Simulation summary

Formula, Space group, Case, experiment, Functional, Remark, Result
nickel, No. 225, -, "ordered moment 0.62 μB (for Ni, neutron scattering)", WC, -, average DOS within approximately ±0.2 eV of the Fermi level 1.612 states/eV per atom; mean Fermi velocity ⟨vF⟩ 2.929 10⁵ m/s; spin polarization P close to the Fermi level -78.93 %; largest local magnetic moment (spin contribution) 0.670 Bohr magnetons
ordered Ni2Hf0.5Zr0.5Si2, No. 65, -, -, DFT (PBEsol), -, atomic volume 13.3 A^3/atom
tungsten sulfoselenide, No. 164, "freestanding sheet, 5-layer stack", -, optB88-vdW, doubtful, CBM depth below vacuum 3.86 eV
PdAuPb4, I422, -, -, TPSS, -, average DOS within approximately ±0.4 eV of the Fermi level 0.453 states/eV per atom
InAl2AsSb2, No. 8, "(0 1 0) slab, 8.7 Å thick film", -, revTPSS, -, IP 4.93 eV
Ti3MnO8, No. 186, "neutral vacancy on the O sublattice (site 2 of 4), supercell size: 24 atoms, reference: pure elements", -, PW91, doubtful: it includes the strain energy of another functional's geometry, defect formation enthalpy ΔHf 3.23 eV
Ti2Ag, No. 139, "(0 0 1) slab, 11.8 Å thick film", -, PBE+rVV10L, -, average DOS within approximately ±0.2 eV of the Fermi level 1.579 states/eV per atom
Mg2Cd2SSeTe2, Pmm2, -, -, DFT-LDA, -, ΔHf -0.74 eV/atom